DFT results

PBE predicts that NiSi2 in Fm-3m has an average volume per atom of 13 Å³/atom. Experiment gives NiSi2 (Fm-3m) a volume of 13.17 Å³/atom (diffraction). PBE gives Li2 O6 Pb1 Te1 in R3, no. 146 an average volume per atom of 11 Å³/atom. rigid-ion Morse (force field) gives olivine magnesium orthosilicate (-0.75% uniaxial strain parallel to [100]) an average volume per atom of 11 Å³/atom. Experimentally, unstrained Mg2SiO4 (Pnma) has a volume of 10.36 Å³/atom (295 K, diffraction). r2SCAN gives Mo1 O9 W2 in P-3m1, no. 164 (+3% uniaxial strain parallel to [0001]) an average volume per atom of 14 Å³/atom. SevenNet-l3i5 (machine-learned potential) gives C1 O6 Si2 in C222, no. 21 an average volume per atom of 12 Å³/atom. GFN1-xTB (tight binding) gives Ge1 Si1 Sn2 in P3m1, no. 156 (+1% uniaxial strain parallel to [0001]) an average volume per atom of 28 Å³/atom. PBEsol gives Ag1 Ni2 Sb1 in R-3m, no. 166 (4.5 GPa) an average volume per atom of 14 Å³/atom. PET-OMat-S+D3(BJ) (machine-learned potential) gives cinnabar (HgS) in P3221 (-2% biaxial strain in the (0001) plane) an average volume per atom of 23 Å³/atom. In experiments on unstrained HgS (P3221), the volume is 23.55 Å³/atom (diffraction).